Heusler MnCo₂Ti (Fm3̄m, No. 225) by PBE => C12 137.6 GPa, C44 107.1 GPa, largest on-site spin moment 3.039 μ_B, ν_VRH 0.298, speed of sound (longitudinal, polycrystalline) 6.163 km s⁻¹, transverse wave speed c_T in a polycrystalline solid 3.303 km s⁻¹
Ni₅Pt₄Fe₂Mn (Pmmm, No. 47) by PBEsol => magnetization M 1.19 Bohr magnetons per atom
YSc₂N₃ (I4/mmm, No. 139), fixed Sc₂InN₃ cell by SevenNet-l3i5 (machine-learned potential) => incompressibility 223 GPa
brookite titanium dioxide by MACE-MPA-0+D3(BJ) (machine-learned potential) => mean atomic volume 10.9 Å³ per atom; vs measured: volume 10.72 Å³/atom (diffraction)
PtSnS₄ (P2/m, No. 10), +1% (100) biaxial strain by PBE+D3(BJ) => E(ε) − E(0) 2.129 meV atom⁻¹, average in-plane stress (tensile positive) 1.691 GPa
K2Te3 (Pnma), +2.25% biaxial strain in the (001) plane, other dimensions held by PBE => E(ε) − E(0) 4.167 meV atom⁻¹, average in-plane stress (tensile positive) 0.707 GPa
ordered Cd₀.₅Hg₀.₅Se (P4̄m2, No. 115), +1% (001) biaxial strain by PBEsol => lowest Γ-point phonon frequency excluding acoustic modes (imaginary reported as negative) 27.35 cm-1
ordered Hf₀.₄Zr₀.₂Ti₀.₄N (Imm2, No. 44) by LDA => density of electronic states g(E) within roughly 0.2 eV on either side of the Fermi level 0.360 states/eV per atom
GaIn₂Sb₃ (Imm2, No. 44) by LDA => mean atomic volume 31.6 Å³ per atom
Cs2LiSbI6 (Fm-3m), -0.75% biaxial strain in the (001) plane by PBEsol => E(ε) − E(0) 0.466 meV atom⁻¹, average in-plane stress (tensile positive) -0.250 GPa
AgCrS₂ (silver chromium disulfide) (R3m, No. 160) by PET-OMat-S (machine-learned potential) => mean atomic volume 18.5 Å³ per atom; vs measured: volume 18.11 Å³/atom (diffraction)
ZnCs₄Cl₆ (Im3̄m, No. 229), at a pressure of 4.5 GPa by WC => theoretical band gap 4.12 eV
Ti₂ZrBa₃O₉ (Amm2, No. 38) by HSE06+D3(BJ)-ATM => theoretical band gap 3.62 eV
ZnMnCdSe₃ (Imm2, No. 44) by LDA (remark: not the ground state) => magnetization M 0.83 Bohr magnetons per atom
cubic strontium fluoride (Fm3̄m, No. 225), ε_biax = +2.4% in the (110) plane, all other strains zero by HSE06@PBE => theoretical band gap 8.82 eV
NiCu5 (P4/mmm) by PBEsol => lattice constant a 2.505 Å, c-axis lattice parameter 10.61 Å, crystal density 9.391 g cm⁻³, average nearest-neighbor distance ⟨d_NN⟩ 2.488 Å
Al4TeSeS2 (P3m1), +3% uniaxial strain along [11-20] by PBE+D3(BJ) (remark: doubtful: the gap is so narrow that the bands may be inverted) => electron effective mass 0.57 m₀
Te₂Ta₂O₉ (Fdd2, No. 43) by PBEsol => mean atomic volume 13.8 Å³ per atom; vs measured: Te2Ta2O9 (P21/c): volume 14.55 Å³/atom (diffraction)
K2Li2TeSe3 (P3m1), at 0.5 GPa by PBE => mean atomic volume 28.8 Å³ per atom
hexagonal rhenium diboride (P6₃/mmc, No. 194), at a pressure of 3 GPa by PBEsol => density of electronic states g(E) within roughly 0.2 eV on either side of the Fermi level 0.210 states/eV per atom
MnSe (P63/mmc) by PBEsol => mean atomic volume 17.7 Å³ per atom; vs measured: MnSe (P63mc): volume 24.70 Å³/atom (diffraction)
chalcopyrite SnBeAs₂, uniaxial strain ε = +1% along [110] by PET-OMAD-S+D3(BJ) (machine-learned potential) (remark: without LO-TO splitting) => highest optical phonon frequency at Γ 555 cm-1
MoNbN₂ (P3̄m1, No. 164), +2% (0001) biaxial strain by PET-MAD-S 1.6 (machine-learned potential) => mean atomic volume 10.7 Å³ per atom
Pb₂SnS₃ (I4/mmm, No. 139), uniaxial strain ε = -1.5% along [001] by AM05+SOC => E(ε) − E(0) 2.663 meV atom⁻¹, stress along the uniaxial loading direction (positive for tension) -2.316 GPa